{"compound": "Nb2Hf3CN4", "space_group": "R-3m, rhombohedral", "method": "DFT (PBEsol)", "cell volume per atom [Å^3/atom]": 11}
{"compound": "WGePbO6", "space_group": "P2, monoclinic", "system": "pressure: 1 GPa", "method": "DFT (PBEsol)", "cell volume per atom [Å^3/atom]": 19}
{"compound": "CsCl-type iron monosilicide", "method": "DFT (PBEsol)", "cell volume per atom [Å^3/atom]": 10}
{"compound": "Mn2ZrTiO6", "space_group": "R3", "system": "+0.5% uniaxial strain along [1-100]", "method": "PET-OMat-S (machine-learned potential)", "cell volume per atom [Å^3/atom]": 12}
{"compound": "LiRbF2", "space_group": "C2/c, monoclinic", "system": "uniaxial strain ∥ [100]: +1.6%", "method": "MACE-MPA-0 (machine-learned potential)", "cell volume per atom [Å^3/atom]": 17, "lab value": "unstrained LiRbF2 (C2/c): volume 15.92 Å³/atom (diffraction)"}
{"compound": "InGaPAs", "space_group": "P3m1", "system": "+3% biaxial strain in the (0001) plane", "method": "GFN1-xTB (tight binding)", "cell volume per atom [Å^3/atom]": 26}
{"compound": "ZnCdS2", "space_group": "R3m, rhombohedral", "system": "uniaxial strain ∥ [0001]: -2.4%", "method": "r2SCAN meta-GGA", "cell volume per atom [Å^3/atom]": 22}
{"compound": "Pb4SSeTe2", "space_group": "Pmmm, orthorhombic", "method": "DFT-LDA", "cell volume per atom [Å^3/atom]": 29}
{"compound": "wurtzite cadmium monoxide", "space_group": "P63mc, hexagonal", "method": "DFT (PBEsol)", "cell volume per atom [Å^3/atom]": 16, "lab value": "CdO (Fm-3m): volume 12.95 Å³/atom (diffraction)"}
{"compound": "Mn2Sc2N3Cl3", "space_group": "P-6m2, hexagonal", "method": "SevenNet-l3i5 (machine-learned potential)", "cell volume per atom [Å^3/atom]": 16}
{"compound": "Sc2Sb2SeTe5", "space_group": "R3m, rhombohedral", "method": "PBE+D3(BJ)", "cell volume per atom [Å^3/atom]": 29}
{"compound": "purple plague (AuAl2)", "space_group": "Fm-3m", "system": "at 4 GPa", "method": "MS2", "cell volume per atom [Å^3/atom]": 18, "lab value": "AuAl2 (Fm-3m) at ambient pressure: volume 18.00 Å³/atom (diffraction)"}
{"compound": "Ni6GaBi", "space_group": "Pmm2", "method": "DFT (PBE)", "cell volume per atom [Å^3/atom]": 13}
{"compound": "Zn2Cd2S3Te", "space_group": "Pmmm, orthorhombic", "method": "DFT-LDA", "cell volume per atom [Å^3/atom]": 19}
{"compound": "HfVCSi", "space_group": "R3m", "method": "SevenNet-l3i5 (machine-learned potential)", "remark": "doubtful: it relaxed to a cell whose proportions differ from the given one's by over 8%", "cell volume per atom [Å^3/atom]": 13}
{"compound": "BiSbSeTe2", "space_group": "C2/m", "method": "PET-OMAD-S+D3(BJ) (machine-learned potential)", "cell volume per atom [Å^3/atom]": 29}
{"compound": "Ga4AlAsSb4", "space_group": "Cm", "method": "PET-MAD-S 1.6 (machine-learned potential)", "cell volume per atom [Å^3/atom]": 28}
{"compound": "ScKO2", "space_group": "R-3m, rhombohedral", "system": "(0001) in-plane biaxial strain of -1.6%", "method": "DFT (PBE)", "cell volume per atom [Å^3/atom]": 14}
{"compound": "AgMgB2", "space_group": "P-6m2, hexagonal", "system": "pressure: 6 GPa", "method": "DFT (PBE)", "cell volume per atom [Å^3/atom]": 12}
{"compound": "In2GaAlSb4", "space_group": "R3m", "system": "+2% biaxial strain in the (0001) plane", "method": "PET-OMat-S (machine-learned potential)", "cell volume per atom [Å^3/atom]": 34}
{"compound": "TiHfCN", "space_group": "P3m1, trigonal", "method": "PW91", "cell volume per atom [Å^3/atom]": 11}
{"compound": "wurtzite magnesium monoxide", "method": "MACE-MPA-0 (machine-learned potential)", "cell volume per atom [Å^3/atom]": 12, "lab value": "MgO (Fm-3m): volume 9.34 Å³/atom (300 K, diffraction)"}
{"compound": "Sc2GeSiO7", "space_group": "Cm, monoclinic", "method": "SevenNet-0+D3(BJ) (machine-learned potential)", "cell volume per atom [Å^3/atom]": 12}
{"compound": "CoGe2", "space_group": "Cmce", "method": "PET-OMAD-S (machine-learned potential)", "cell volume per atom [Å^3/atom]": 14}
{"compound": "CuAu-ordered GaInSb2", "space_group": "P-4m2, tetragonal", "method": "PET-OMAD-S (machine-learned potential)", "cell volume per atom [Å^3/atom]": 32}
{"compound": "Fe2CeDySi2", "space_group": "P4mm, tetragonal", "system": "(001) in-plane biaxial strain of +0.5%", "method": "DFT (PBEsol)", "cell volume per atom [Å^3/atom]": 17}
{"compound": "GeSi2N4", "space_group": "Pm, monoclinic", "system": "(100) in-plane biaxial strain of -0.5%", "method": "GFN1-xTB (tight binding)", "cell volume per atom [Å^3/atom]": 12}
{"compound": "Cd2SeTe", "space_group": "P3m1, trigonal", "method": "PBE+D3(BJ)", "cell volume per atom [Å^3/atom]": 32}
{"compound": "In4NP3", "space_group": "R3m, rhombohedral", "method": "GFN1-xTB (tight binding)", "cell volume per atom [Å^3/atom]": 24}
{"compound": "CdGe2Te3", "space_group": "P-3m1, trigonal", "method": "SevenNet-l3i5 (machine-learned potential)", "cell volume per atom [Å^3/atom]": 28}
{"compound": "Al2Au2Pr", "space_group": "P4/nmm, tetragonal", "system": "(110) in-plane biaxial strain of -0.75%", "method": "SevenNet-l3i5 (machine-learned potential)", "cell volume per atom [Å^3/atom]": 21}
{"compound": "TiPtSi", "space_group": "Pnma", "system": "-2% biaxial strain in the (010) plane", "method": "DFT (PBEsol)", "cell volume per atom [Å^3/atom]": 14}